According to vdW-DF2, HfTiCu (P4/nmm) has an electronic density of states near the Fermi level (within about 0.2 eV) of 0.712 states/eV per atom. According to PBEsol, Ba2Zn3Ga (Pmm2) has an electronic density of states near the Fermi level (within about 0.2 eV) of 0.867 states/eV per atom. At the MACE-MPA-0+D3(BJ) (machine-learned potential) level, Ba2AlBiO6 (Fm-3m) shows a lowest optical phonon frequency at Γ (imaginary shown as negative) of 98.14 cm-1. According to r²SCAN, Ca3SeC3 (P-6m2) has a lowest optical phonon frequency at Γ (imaginary shown as negative) of 88.63 cm-1. At the Tersoff (force field) level, 10H-SiC (P3m1) (uniaxial strain ∥ [0001]: +1%) shows a cell volume per atom of 10.4 Å^3/atom. When unstrained SiC (P3m1) is measured, the volume is 10.34 Å³/atom (diffraction). According to mTASK, Ga4S4TeSe (Imm2) has an effective mass of electrons of 0.57 m_e. At the rVV10 level, AgAuS2 (C2/m) (uniaxial strain ∥ [100]: +1%) (remark: without LO-TO splitting) shows a top zone-centre optical mode of 303 cm-1. At the r²SCAN level, Pb2Zn2Se3Te (Cm) shows a ⟨d⟩ from the Pb site to its 4 NNs of 3.062 Å. According to PBEsol, chalcopyrite ZnGeAs2 has an E_form of -0.13 eV atom⁻¹. In the lab, ZnGeAs2 (I-42d) shows a formation enthalpy of -73.2 kJ/mol. According to PBEsol, InSbO4 (P21/c) has an E_form of -1.56 eV atom⁻¹. At the r²SCAN level, NaBaSF (P4/nmm) (+2.4% uniaxial strain along [001]) shows a lowest optical phonon frequency at Γ (imaginary shown as negative) of 68.97 cm-1, a mean clamped-ion dielectric constant of 3.434, an orientationally averaged refractive index in the long-wavelength limit of 1.853 and an extraordinary minus ordinary refractive index of -0.064. At the r²SCAN level, PbCdSn2Se4 (C2/m) (ε_biax = +3% in the (010) plane, all other strains zero) shows a lowest optical phonon frequency at Γ (imaginary shown as negative) of -52.31 cm-1.